Ca3Se2Te (P-3m1), at 1 GPa
functional: DD-PBE0
computed band gap Eg: 2.40 eV

BaAg2SiSe2Te2 (C2, #5)
functional: TASK
computed band gap Eg: 1.47 eV

D022 VAl3, -0.5% biaxial strain in the (110) plane
functional: HSE06
computed band gap Eg: 0.00 eV

Sr3Sc2Ag2O5Se2 (I4/mmm, #139)
functional: HSE06
computed band gap Eg: 2.34 eV
measured: band gap 2.4 eV (polycrystal, 295 K, diffuse reflectance)

CdHfO3 (R-3, #148), +2.4% biaxial strain in the (10-10) plane
functional: r²SCAN50
computed band gap Eg: 7.68 eV

InGa4P5 (R3m), -1% uniaxial strain along [0001]
functional: r²SCAN
computed band gap Eg: 1.46 eV

NaAgTe (Cmme, #67)
functional: DD-RSH-CAM
computed band gap Eg: 2.72 eV

ZnSn3O4 (Pmm2, #25)
functional: r²SCAN0+SOC
computed band gap Eg: 1.66 eV

RuPt (P4/mmm, #123), +1.8% shear strain between [100] and [001]
functional: HSE06
computed band gap Eg: 0.00 eV

MgZn2Se2Te (Cm)
functional: GW (G0W0 from PBEsol)
computed band gap Eg: 2.47 eV

ordered Hg0.5Cd0.5Te (Pmc21, #26)
functional: r²SCAN+D3(BJ)-ATM+SOC
remark: doubtful: the gap is so narrow that the bands may be crossed or inverted
computed band gap Eg: 0.09 eV

MgZrCo4 (F-43m, #216)
functional: HSE06
computed band gap Eg: 0.00 eV

CaPd2Au4 (I4/mmm, #139)
functional: r²SCAN
computed band gap Eg: 0.00 eV

CsRbAg2Se2 (P4mm, #99)
functional: r²SCAN+D3(BJ)
computed band gap Eg: 1.07 eV

SC16 AlAs
functional: HSE06
computed band gap Eg: 1.02 eV
measured: AlAs (F-43m): band gap 2.16 eV

TaN (I41md, #109), +0.8% biaxial strain in the (001) plane
functional: HSEsol
computed band gap Eg: 1.01 eV
measured: unstrained TaN (ε, hexagonal, P-62m): band gap 0 eV (a metal, no gap)

GdYO2F2 (C2/m, #12)
functional: r²SCANh
remark: doubtful: the step to a band edge, which was taken from another method's bands, may not hold here
computed band gap Eg: 6.19 eV

CsNdS2 (P63/mmc, #194), at 3 GPa
functional: r²SCAN
computed band gap Eg: 1.40 eV

BaAgSi (P63/mmc, #194), on the lattice of BaCuSi
functional: HSE12s+SOC
computed band gap Eg: 0.00 eV

Li3UO4 (I4/mmm, #139), +2% uniaxial strain along [100]
functional: HSE06
computed band gap Eg: 3.45 eV

Cs3K2AuSb2 (R-3m, #166), +1.2% biaxial strain in the (0001) plane
functional: PBEsol
computed band gap Eg: 1.05 eV

FrRb3TeSe (I212121, #24)
functional: HSE03
computed band gap Eg: 2.13 eV

AsNS2F6 (C2/m), at 1.5 GPa
functional: HSE06+D3(BJ)
computed band gap Eg: 3.30 eV

VZn2 (P6/mmm, #191), on the lattice of VCu2
functional: WC
computed band gap Eg: 0.00 eV